Computed values

1. PtTe in R-3m: DFT (LDA) average volume per atom 22 Å³ per atom [experimental value: volume = 22.65 Å³/atom (diffraction)]
2. Ti2Ga in P6_3/mmc: DFT-PBE D(E) averaged from about 0.4 eV below to about 0.4 eV above EF 1.092 states/eV per atom
3. NiAs-type ZrTe in P63/mmc, Hf substituting for Zr, 1 in 18: DFT-PBEsol energy of substitution 0.5 eV
4. PdPtSiGe in Pmc2_1: MACE-MPA-0 (machine-learned potential) average volume per atom 16 Å³ per atom
5. NaMgF3 in Pnma, (001) surface, 8.0 Å film: DFT-r2SCAN IP 8.4 eV
6. Sr2Sc2CAs2 in P-6m2: DFT-PBEsol D(E) averaged from about 0.4 eV below to about 0.4 eV above EF 0.360 states/eV per atom
7. GaAlNP in P3m1, (11-20) surface, 7.0 Å film: DFT-r2SCAN γ_surf 0.4 J m-2
8. PbZnS2 in P6_3mc, Pb_{S}⁰ defect (4-fold site), 32-atom supercell: rev-vdW-DF2 (remark: doubtful) total spin moment ms of the cell 0.220 μB, largest atomic spin magnetic moment 0.058 μB
9. TiHfCN in R3m, O substituting for N, 25% O: DFT-r2SCAN a 3.147 Å, unit-cell edge length c 15.39 Å, doped-site bond distance d_avg, averaged over the 6 nearest neighbours 2.284 Å, relative change in volume per atom 0.354 %
10. PdPtCl4, 2D sheet: DFT-HSE06 conduction band minimum below the vacuum level 4.6 eV
11. chalcopyrite AGSe(110) slab, film thickness 4.2 Å: DFT-PBEsol conduction band minimum below the vacuum level 3.8 eV
12. WMoS3Se in Cm: PBE+D3(BJ) a 12.37 Å, b 3.186 Å, unit-cell edge length c 5.516 Å